Compound	Symmetry	System	Functional	Remark	Average electron effective mass [mₑ]	experimental value
rhombohedral Ge$_{2}$STe	R3m, no. 160	-	GLLB-SC	-	0.32	-
c-boron nitride	-	(111) biaxial strain, ε = +2%	GLLB-SC	-	0.40	-
elpasolite caesium silver bismuth chloride	-	under 4 GPa pressure	MS2	-	0.38	-
YAlNAs	P3m1	-	PBEsol	-	0.83	-
tetragonal HgMgS$_{2}$	P-4m2, no. 115	under biaxial strain of +2% in the (001) plane, other dimensions fixed	r2SCAN	-	0.18	-
orthorhombic sodium nitrite	Imm2, no. 44	(010) biaxial strain, ε = -1%	GLLB-SC	-	2.88	-
cubic rubidium sulphide	-	uniaxial strain ∥ [001]: +1.5%	r2SCAN	-	0.36	-
rhombohedral NaNGeO	R3m, no. 160	-	PBE	-	0.30	-
hexagonal trilithium antimonide	-	-	PBE	-	0.28	-
MgZnSSe	P3m1	at 3 GPa	MS2	-	0.20	-
ZnO	F-43m	at 6 GPa	revPBE+D3(BJ)	-	0.15	ZnO (P63mc) at ambient pressure: electron mass 0.27 m_e (mean value)
cubic Li$_{4}$HCl$_{3}$	Pm-3m, no. 221	-	PBE+D3(BJ)	-	0.68	-
rhombohedral TaNaN$_{2}$	R-3m, no. 166	-	r2SCAN	-	0.61	-
zinc-blende BP	F-43m	+2.4% uniaxial strain along [001]	PBEsol	-	0.31	unstrained BP (zincblende, F-43m): electron mass 0.67 m_e (300 K)
tetragonal YGaN$_{2}$	P-4m2, no. 115	-	PBE+SOC	-	0.22	-
half-Heusler LuNiSb	F-43m	-	LDA	doubtful: the gap is so narrow that the bands may be inverted	0.67	-
cubic tripotassium bismuthide	-	-	PBEsol	doubtful: the gap is so narrow that the bands may be inverted	0.04	-
ceria (CeO2)	Fm-3m	at 10 GPa	r2SCAN	doubtful	3.15	-
wurtzite CdSe	P63mc	at 4 GPa	PBEsol	-	0.06	CdSe (wurtzite, P63mc) at ambient pressure: electron mass 0.13 m_e (300 K)
rock-salt NaCl	Fm-3m, no. 225	-	rSCAN	-	0.40	-
zinc-blende GaP	F-43m	at 1 GPa	PBEsol	-	0.30	GaP (zincblende, F-43m) at ambient pressure: electron mass 0.35 m_e
sphalerite zinc telluride	-	(110) biaxial strain, ε = -0.5%	RPBE	-	0.10	unstrained ZnTe (F-43m): electron mass 0.13 m_e
cubic strontium difluoride	Fm-3m, no. 225	at the lattice parameters of HgF$_{2}$	PBEsol+D3(BJ)	-	0.51	-
rhombohedral CaCP$_{2}$	R-3m, no. 166	-	PBEsol	doubtful	0.23	-